Simulation summary

With PET-OMat-S (machine-learned potential), we obtain for CaCrMnP2 (space group I-4m2) ((100) plane strained biaxially by +3%) a lowest optical phonon at the zone centre (negative if imaginary) of 144.8 cm⁻¹.
Calculations on AlGeMn (space group I4mm) (lattice fixed to that of MnAlSi) with HISS yield a theoretical band gap of 2.50 eV. Experiment gives unstrained AlGeMn (P4/nmm) a band gap of 0 eV (metallic, no gap).
With HSE06+BSE, we obtain for AlNbO4 (space group F-43m) a binding energy of the lowest direct exciton of 3.182 eV, an energy of the lowest bright exciton of 3.866 eV and a refractive index at 589 nm with excitons of 1.630.
Calculations on P2Pd (space group C2/c) with DFT-r2SCAN yield an elastic Debye temperature of 447.9 K.
With DFT-HSE06, we obtain for InPdZr6 (space group Pm-3) a volume of 21.4 Å³ per atom.
Calculations on AgAuZr2 (space group Pmm2) (lattice fixed to that of Zr2AuZn) with DFT-r2SCAN yield a mean distance to the nearest neighbour of 2.901 Å and a mean distance from the Ag site to its 12 nearest neighbours of 2.994 Å.
Calculations on AuCs2F6K (space group Fm-3m) (lattice fixed to that of Cs2KCuF6) with HSEsol (remark: doubtful: a missing or small moment may come from starting with too little spin, or none) yield a theoretical band gap of 0.00 eV.
With DFT (LDA), we obtain for VGeBi (space group I4mm) a formation energy of 0.12 eV per atom.
With DFT-PBEsol, we obtain for BiGaGe2Te5 (space group Cm) a formation energy of -0.09 eV per atom.
With AM05, we obtain for MoPt3 (space group I4/mmm) a density of states within about 0.2 eV of the Fermi level of 0.763 states/eV per atom and a mean Fermi velocity of 4.330 10⁵ m/s.
With MACE-MPA-0 (machine-learned potential), we obtain for AuBr2Cs3 (space group I4/mmm) a lowest optical phonon at the zone centre (negative if imaginary) of 17.82 cm⁻¹.
Calculations on P (space group Amm2) ((001) plane strained biaxially by -2%) with r²SCAN+D3(BJ) yield a theoretical band gap of 0.96 eV. In the lab, unstrained P (orthorhombic black phosphorus (A17), Cmce) shows a band gap of 0.35 eV.
With DFT-r2SCAN, we obtain for Au4V (space group I4/mmm) ((001) plane strained biaxially by -3%) a strain normal to the (001) plane of 4.855 %.
With DFT (LDA), we obtain for Al2NbTa (space group Cmmm) a formation energy of -0.25 eV per atom.
With DFT-HSE06, we obtain for ZnSeF (space group C2) (+2.4% biaxial strain in the (001) plane) (remark: without LO-TO splitting) a highest zone-center phonon of 498 cm⁻¹.
Calculations on Pt2W (space group I4/mmm) with r²SCAN+SOC yield a density of states within about 0.2 eV of the Fermi level of 0.482 states/eV per atom.